DFT results

PBEsol run on B2CNi2U (I4/mmm) finished: volume = 10.4 Å³/atom
EAM (force field) run on CoFeNi2Pt2 (P-6m2), P = 2 GPa finished: volume = 11.7 Å³/atom
PBEsol run on BaO6SrTi2 (P4mm), under biaxial strain of +1.6% in the (001) plane finished: volume = 12.4 Å³/atom
SOGGA11 run on Mg5Y3 (I4/mmm) finished: volume = 27.9 Å³/atom
PET-OMat-S (machine-learned potential) run on W2Au (C2/m) finished: volume = 16.8 Å³/atom
r2SCAN run on spinel CoFe2O4 (Fd-3m), at 3 GPa finished: volume = 10.6 Å³/atom
HSE06 run on MgScNO (Pbcm), at 6 GPa finished: volume = 11.9 Å³/atom
PBEsol run on MnFe3Co3 (Fmm2), +1.2% uniaxial strain along [010] finished: volume = 10.9 Å³/atom
HSE06 run on CoRu7W2 (P3m1) (remark: doubtful) finished: volume = 13.7 Å³/atom
r2SCAN run on Fe2S2Tl (I4/mmm) finished: volume = 17.4 Å³/atom
LDA run on Ag2Cs3KP2 (Pm) finished: volume = 30.4 Å³/atom
optB88-vdW run on Co (I4/mmm) finished: volume = 10.9 Å³/atom; vs expt.: Co (Fm-3m): volume 11.13 Å³/atom (291 K, diffraction)
LDA run on beta-InSe, uniaxially strained by +2% along [0001] finished: volume = 28.8 Å³/atom
EAM (force field) run on PdPt5 (C2/m), -2.25% uniaxial strain along [010] finished: volume = 14.9 Å³/atom
HSE06+D3 run on CH3F2NOS (P-1) finished: volume = 11.5 Å³/atom
r2SCAN run on CaO6PbTi2 (Amm2) finished: volume = 12.1 Å³/atom
PBEsol run on SbGa3N2P2 (P3m1) finished: volume = 16.1 Å³/atom
HSE06+D3 run on C7H4Br2O (P21/m) finished: volume = 13.3 Å³/atom; vs expt.: volume 12.96 Å³/atom (123 K, diffraction)
PET-OMat-S (machine-learned potential) run on PtSn4 (Ccce) finished: volume = 24.8 Å³/atom; vs expt.: volume 23.39 Å³/atom (diffraction)
r2SCAN run on Co3Cu3Sn2 (Pm) (remark: doubtful: the cell isn't fully relaxed) finished: volume = 13.3 Å³/atom
r2SCAN run on CuInO5Sc2 (P3m1), P = 6 GPa finished: volume = 11.6 Å³/atom
PBEsol run on Br2Cl4Rb2Te (I4/mmm), uniaxially strained by +1.6% along [110] finished: volume = 31.0 Å³/atom
r2SCAN run on CdHg6PbSe8 (Pm) finished: volume = 30.7 Å³/atom
PBEsol run on Sc3HfN4 (Cmmm), -3% uniaxial strain along [001] finished: volume = 11.0 Å³/atom